Simulation summary

Q: What does DFT-PBEsol give for rhombohedral Pb<sub>3</sub>Sn<sub>2</sub>Se<sub>5</sub> in R-3m?
A: The volume is 27.5 Å³ per atom.

Task: estimate the DFT-PBEsol result for hexagonal Y<sub>3</sub>RhPd<sub>2</sub>Sn<sub>3</sub> in P-62m.
Answer: volume 20.9 Å³ per atom

Q: What does MACE-MPA-0 (machine-learned potential) give for trigonal Be<sub>3</sub>ZnCd<sub>2</sub>Se<sub>3</sub>Te<sub>3</sub> in P31m?
A: The volume is 25.2 Å³ per atom.

Task: estimate the DFT-PBEsol result for tetragonal SrAgBi in P4/nmm.
Answer: volume 28.8 Å³ per atom
Measurements on SrAgBi (P63/mmc) find a volume of 29.10 Å³/atom (diffraction).

Q: What does PET-OMat-S (machine-learned potential) give for monoclinic Mg<sub>6</sub>Te<sub>5</sub>Se in C2/m?
A: The volume is 25.7 Å³ per atom.

Task: estimate the DFT-PBEsol result for monoclinic In<sub>6</sub>Bi<sub>2</sub>SbSe<sub>3</sub> in C2/m.
Answer: volume 26.8 Å³ per atom

Task: estimate the DFT-PBEsol result for tetragonal V<sub>2</sub>Pt in I4/mmm.
Answer: volume 13.7 Å³ per atom

Task: estimate the optPBE-vdW result for tetragonal PbTe<sub>3</sub> in P4/nmm.
Answer: volume 34.7 Å³ per atom